[PBEsol] beta-MnO2 [P42/mnm] (remark: not the ground state): atomic volume = 9.3 Å³ per atom; vs measured: volume = 9.30 Å³/atom (diffraction)
[PBE] CoNiSi2 [P21, monoclinic]: atomic volume = 11.1 Å³ per atom
[r2SCAN] Mg2Cd2ZnHgTe6 [C2, monoclinic], -1% biaxial strain parallel to (100): atomic volume = 33.3 Å³ per atom
[PBE] SnGeSi [Imm2, orthorhombic], -0.8% biaxial strain parallel to (100): atomic volume = 26.2 Å³ per atom
[RPBE] ZrSi2O6 [C222]: atomic volume = 17.7 Å³ per atom
[r2SCAN] Ti4Nb2CN5 [P-3m1, trigonal]: atomic volume = 10.0 Å³ per atom
[r2SCAN] TiNiSi4 [Amm2], at 2 GPa: atomic volume = 13.0 Å³ per atom
[PET-OMAD-S (machine-learned potential)] B2 rubidium bromide: atomic volume = 33.8 Å³ per atom; vs measured: RbBr (Fm-3m): volume = 40.65 Å³/atom (diffraction)
[PET-OMat-S (machine-learned potential)] NbMo [Pm-3m]: atomic volume = 16.9 Å³ per atom
[MACE-MPA-0 (machine-learned potential)] Li4Cl3Br [C2/m]: atomic volume = 18.2 Å³ per atom
[PBE] ordered CdS0.25Se0.25Te0.5 [Pm, monoclinic], P = 0.5 GPa: atomic volume = 31.3 Å³ per atom
[PW91] cubic calcium titanate [Pm-3m, cubic]: atomic volume = 11.7 Å³ per atom; vs measured: CaTiO3 (Pnma): volume = 11.18 Å³/atom (diffraction)
[MACE-MPA-0+D3(BJ) (machine-learned potential)] B6N5P [P-6m2, hexagonal], P = 4 GPa: atomic volume = 9.3 Å³ per atom
[SevenNet-l3i5 (machine-learned potential)] Zr2Ta2WRe [C2/m, monoclinic]: atomic volume = 19.3 Å³ per atom
[PET-MAD-S 1.6+D3(BJ) (machine-learned potential)] Cd2Zn2Se2TeS [P3]: atomic volume = 25.7 Å³ per atom
[PBEsol] manganese sulfide (MnS) [R-3m, rhombohedral], -1.6% biaxial strain parallel to (0001): atomic volume = 15.7 Å³ per atom; vs measured: unstrained MnS (F-43m): volume = 21.95 Å³/atom (diffraction)
[PBEsol] CsYCdSe3 [Cmcm, orthorhombic]: atomic volume = 30.6 Å³ per atom; vs measured: volume = 30.91 Å³/atom (153 K, diffraction)
[PBEsol] InGaO3 [R3c]: atomic volume = 11.1 Å³ per atom; vs measured: InGaO3 (P63/mmc): volume = 11.42 Å³/atom (diffraction)
[PET-OMat-S (machine-learned potential)] MgHf2O5 [Cmcm, orthorhombic], uniaxial strain ∥ [001]: +2.25%: atomic volume = 13.6 Å³ per atom
[PET-MAD-S 1.6+D3(BJ) (machine-learned potential)] ordered Sn0.75Ge0.25Se2 [C2/m, monoclinic]: atomic volume = 25.3 Å³ per atom
[PET-OMat-S+D3(BJ) (machine-learned potential)] SnGeSiN4 [Pm, monoclinic], uniaxial strain ∥ [100]: +1%: atomic volume = 12.8 Å³ per atom
[CHGNet 0.3.0+D3(BJ) (machine-learned potential)] ordered W0.5Mo0.5S0.5Se1.5 [P3m1, trigonal], -1% biaxial strain parallel to (0001): atomic volume = 19.0 Å³ per atom
[PBE] MgZn2In2O6 [R3m, rhombohedral], +1.6% biaxial strain parallel to (0001): atomic volume = 13.6 Å³ per atom
[PBE] In4GaAlP6 [Cm], +1.5% uniaxial strain along [100]: atomic volume = 24.7 Å³ per atom
[PBEsol] C3Si [P3m1, trigonal]: atomic volume = 8.1 Å³ per atom
[LDA] PbSnS2 [P4/mmm, tetragonal]: atomic volume = 23.8 Å³ per atom
[PET-OMAD-S (machine-learned potential)] WAl4 [Cm]: atomic volume = 15.8 Å³ per atom
[PBEsol] ZrVN2 [R-3m, rhombohedral]: atomic volume = 10.1 Å³ per atom
[MACE-MPA-0 (machine-learned potential)] ordered Cd0.25Zn0.75Se [P-43m, cubic]: atomic volume = 25.3 Å³ per atom
[PET-OMat-S (machine-learned potential)] Zn4VN4 [P-43m], at 2.5 GPa: atomic volume = 11.8 Å³ per atom
[PET-OMat-S (machine-learned potential)] AgIn4AuSn4 [C2, monoclinic]: atomic volume = 26.1 Å³ per atom
[PBEsol] magnesium tin nitride (MgSnN2) [P3m1, trigonal]: atomic volume = 14.0 Å³ per atom